DFT results

PtIrAgCu (P3m1, No. 156) / PBE (remark: doubtful) / ωp ∥ c: 4.357 eV
hexagonal close-packed Pb / r2SCAN / mean atomic volume: 31.0 Å^3/atom; vs expt.: volume = 29.31 Å³/atom (diffraction)
Co3Sn2S2 (R-3m, No. 166), collinear AFM, moments changing sign from one (0001) plane to the next / PBE / mean atomic volume: 15.8 Å^3/atom; vs expt.: Co3Sn2S2 (R-3m): volume = 15.54 Å³/atom (diffraction)
Ba2Mn2Sb3Bi (Immm, No. 71), (001) biaxial strain, ε = +1.5% / PBE / longest Sb–X distance (X = first-shell neighbor): 3.247 Å / strain component in the direction normal to (001): -1.360 %
Co2Pd (P-3m1, No. 164), (0001) plane strained biaxially by -3%, remaining dimensions unchanged / PBEsol (remark: without LO-TO splitting) / highest optical phonon frequency at Γ: 320 1/cm
MgZnO2 (R-3m, No. 166), [11-20] axis strained uniaxially by -0.5% / PBEsol / lowest ω_opt(Γ) (< 0 if imaginary): 108.0 1/cm / mean high-frequency relative permittivity: 4.102 / mean long-wavelength refractive index: 2.025
MgSn3Zn2O6 (P3m1, No. 156) / r2SCAN+rVV10 / CBM effective mass: 0.59 mₑ
InGaSe2, freestanding sheet, +1.6% in-plane uniaxial strain perpendicular to the shortest lattice vector / LDA / calculated bandgap: 1.14 eV
Os2P2NCl (Pc), -0.75% uniaxial strain along [010] / LDA / longest Cl–X distance (X = first-shell neighbor): 2.353 Å / mean lateral strain ε_lat: 0.155 %
CsCl-type LiAg (Pm-3m, No. 221) / PBEsol / N(E) within ~0.2 eV of EF: 0.293 states/eV per atom
MnSbSe2I (C2/m, No. 12), FM / HSE06 / max. atomic spin moment ms: 4.510 μ_B
Hf2Se3Te (P-3m1, No. 164), ordered P-3m1 structure with 25% unlike-atom pairs / r2SCAN+rVV10 (remark: doubtful: it includes the strain energy of another functional's geometry) / formation enthalpy: -1.39 eV per atom
Rh (Fm-3m) / PBE / K0: 258 GPa; vs expt.: bulk modulus = 280.1 GPa (fcc)
Li2GaPTe (P4/mmm, No. 123) / r2SCAN / N(E) within ~0.2 eV of EF: 0.234 states/eV per atom
InGa3O6 (Cm, No. 8) / PBE+D3(BJ) (remark: doubtful) / hole eff. mass (directional harmonic avg.): 1.538 mₑ
TiSiO4 (P2, No. 3), (001) biaxial strain, ε = -1.5% / PBEsol (remark: doubtful) / hole eff. mass (directional harmonic avg.): 2.335 mₑ
hexagonal Na3Sb (P63/mmc), +0.75% biaxial strain in the (0001) plane / PET-OMAD-S (machine-learned potential) / mean atomic volume: 29.3 Å^3/atom; vs expt.: unstrained Na3Sb (P63/mmc): volume = 29.48 Å³/atom (diffraction)
TiW (Cmmm, No. 65), (001) biaxial strain, ε = -1% / EAM (force field) (remark: without LO-TO splitting) / highest optical phonon frequency at Γ: 286 1/cm
LiAsWO6 (Imma, No. 74) / PET-MAD-S 1.6+D3(BJ) (machine-learned potential) / lowest ω_opt(Γ) (< 0 if imaginary): -214.5 1/cm
CdHgTe2 (P-4m2, No. 115) / LDA / a: 4.535 Å / lattice parameter c: 6.398 Å / mass density: 7.171 g cm⁻³ / nearest-neighbor distance averaged over all atoms: 2.771 Å
Ti2TaN3 (Immm, No. 71) / LAK / N(E) within ~0.2 eV of EF: 0.396 states/eV per atom
Ge2C3 (R3m, No. 160), 8 GPa / rVV10 / relative volume change: -6.945 %
NiAgCu4 (Cm, No. 8) / PBE / N(E) within ~0.2 eV of EF: 0.415 states/eV per atom
Sn2SSe, freestanding sheet / AM05 (remark: doubtful) / electron affinity (EA): 3.25 eV
W3MoS8 (Imm2, No. 44), (010) biaxial strain, ε = -3% / HSE06 / calculated bandgap: 1.45 eV; vs expt.: Mo0.25W0.75S2 (alloy, P63/mmc): band gap = 2.27 eV (1 layer, 300 K, scanning tunnelling spectroscopy)
YLiOSe (P3m1, No. 156), cell parameters taken from YLiOTe / PBE (remark: without LO-TO splitting) / highest optical phonon frequency at Γ: 438 1/cm
hexagonal diamond Si (P63/mmc, No. 194), [1-100] axis strained uniaxially by +1% / PBEsol / mean lateral strain ε_lat: -0.195 %
TaNb2C3 (I4/mmm) / SevenNet-l3i5 (machine-learned potential) / C44: 118.3 GPa / Poisson's ratio νH in the Hill approximation: 0.274 / longitudinal sound speed in the polycrystalline material: 7.311 km/s / polycrystalline transverse sound velocity: 4.079 km/s / elastic Debye temperature θD: 601.2 K
AuInO2 (R-3m) / PBEsol / N(E) within ~0.2 eV of EF: 0.173 states/eV per atom / average vF: 1.902 10⁵ m/s
W6Mo (R-3, No. 148), (0001) biaxial strain, ε = +1.5% / PBE / calculated bandgap: 0.00 eV
β-MnO2 (P42/mnm), +2.25% uniaxial strain along [110], other dimensions held / PBEsol / N(E) within ~0.2 eV of EF: 0.247 states/eV per atom / max. atomic spin moment ms: 2.196 μ_B / σ (uniaxial, tension positive): 10.74 GPa; vs expt.: unstrained MnO2 (P42/mnm): ordered moment = 2.34 μB (for Mn)
ScCu2GaO4 (P-3m1, No. 164) / PBEsol / formation enthalpy: -1.90 eV per atom